crystal & space group & system & functional & remark & net moment [μB/atom] & experimental value \\
\hline
PdNi2Zn & P4/mmm & - & DFT (PBEsol) & - & 0.29 & - \\
VSnS2Se2 & P-3m1 & - & r2SCAN+rVV10 & - & 0.17 & - \\
monoclinic Co$_{3}$FePd$_{2}$ & No. 10 & - & mTASK & - & 1.64 & - \\
cubic CoGaMn$_{2}$ & No. 216 & +1.2% biaxial strain in the (001) plane & DFT (PBEsol) & doubtful & 0.50 & unstrained CoGaMn2 (F-43m): saturation moment per atom = 0.5125 μB (polycrystal, 5 K, SQUID VSM magnetisation) \\
cubic Co$_{3}$Mn$_{4}$Ni & No. 229 & - & DFT (PBEsol) & - & 2.10 & - \\
trigonal Co$_{3}$Cu$_{8}$Ni & No. 164 & - & OFR2 & - & 0.43 & - \\
Co2CuAl & I4/mmm & - & HSE06 hybrid DFT & doubtful: the cell isn't fully relaxed & 0.97 & - \\
A15 Fe & - & - & mTASK & - & 2.84 & Fe (Im-3m): saturation moment per atom = 2.219 μB (0 K) \\
rhombohedral Bi$_{2}$CuO$_{6}$Ru & No. 146 & - & r2SCAN meta-GGA & not the ground state & 0.30 & - \\
cubic FeOSc$_{3}$ & No. 221 & - & HSE12 & - & 0.28 & - \\
tetragonal Al$_{2}$Co$_{3}$Cu & No. 99 & +1.5% biaxial strain in the (001) plane & r2SCAN meta-GGA & - & 0.66 & - \\
orthorhombic AlGa$_{2}$Mn$_{3}$ & No. 65 & +1.5% shear strain between [010] and [001] & DFT (PBEsol) & - & 1.18 & - \\
hexagonal AuPrSi & No. 186 & - & HSE06 hybrid DFT & - & 0.68 & - \\
antiperovskite Mn$_{3}$NZn & No. 221 & - & DFT (PBEsol) & doubtful: two programs disagree under PBEsol & 0.75 & - \\
MgMn2Hg2Te5 & Imm2 & on the lattice of MgCd2Hg2Te5 & AM05+U & - & 1.00 & - \\
MnRh2 & C2/m & on the lattice of MnPd2 & BLYP & - & 1.15 & - \\
CoNiAgIr & Pmm2 & +0.5% uniaxial strain along [010] & HSE06 hybrid DFT & - & 1.06 & - \\
tetragonal Cs$_{2}$F$_{5}$MoO & No. 107 & -3.6% biaxial strain in the (001) plane & mBJ & - & 0.11 & - \\
trigonal Au$_{2}$CrO$_{2}$ & No. 164 & - & r2SCAN+rVV10 & - & 0.54 & - \\
cubic AuFe$_{4}$Nb & No. 216 & on the lattice of ZrFe4Au & DFT (PBEsol) & - & 1.08 & - \\
B20 MnSi & - & +2.25% biaxial strain in the (001) plane & AM05+SOC & - & 0.50 & unstrained MnSi (cubic B20, P213): saturation moment per atom = 0.2 μB (single crystal, SQUID magnetometry) \\
orthorhombic CuGeO3 & Pmma & +1% biaxial strain in the (001) plane & PBEsol+SOC & not the ground state & 0.20 & - \\
tetragonal CrRh$_{2}$Sn & No. 139 & - & rev-vdW-DF2 & - & 0.00 & - \\
cubic C$_{2}$GaInMn$_{6}$ & No. 225 & +2% uniaxial strain along [001], other dimensions held & r2SCAN meta-GGA & - & 1.98 & - \\
tetragonal Fe$_{2}$GeMn$_{4}$Si & No. 115 & at 4 GPa & DFT (PBEsol) & doubtful & 0.51 & - \\
tetragonal Co$_{3}$Fe$_{2}$Mn & No. 123 & +2.4% biaxial strain in the (110) plane, other dimensions held & DFT-LDA & - & 2.34 & - \\
Heusler NbCo2Al & Fm-3m & +1.5% shear strain between [001] and [110] & DFT (PBEsol) & - & 0.50 & unstrained NbCo2Al (Fm-3m): saturation moment per atom = 0.338 μB (at 4.2 or 5 K) \\
CoPt2Ni & P2/m & +2.4% biaxial strain in the (001) plane & DFT (PBEsol) & - & 0.80 & - \\
cubic CoIrSc$_{2}$ & No. 225 & - & v2-sregTM & - & 0.11 & - \\
hexagonal Mn$_{3}$Pb & No. 194 & - & AM05 & - & 1.23 & - \\
tetragonal CaIrMnSi$_{2}$ & No. 119 & - & optB88-vdW & - & 0.47 & - \\
corundum O$_{3}$V$_{2}$ & - & -1% biaxial strain in the (10-10) plane & vdW-DF-cx & - & 0.42 & - \\